Within SevenNet-0 (machine-learned potential), InPd3 in Pm-3m, #221 (uniaxial strain ε = -0.8% along [110]) is found to have an E(ε) − E(0) of 0.363 meV per atom and a longitudinal stress in uniaxial tension (+) or compression (−) of -0.902 GPa. In the lab, CdGeP2 (I-42d) shows a band gap of 1.8 eV. chalcopyrite CdGeP2 in I-42d, #122 was studied in DFT-r2SCAN, where its theoretical band-gap energy equals 1.24 eV.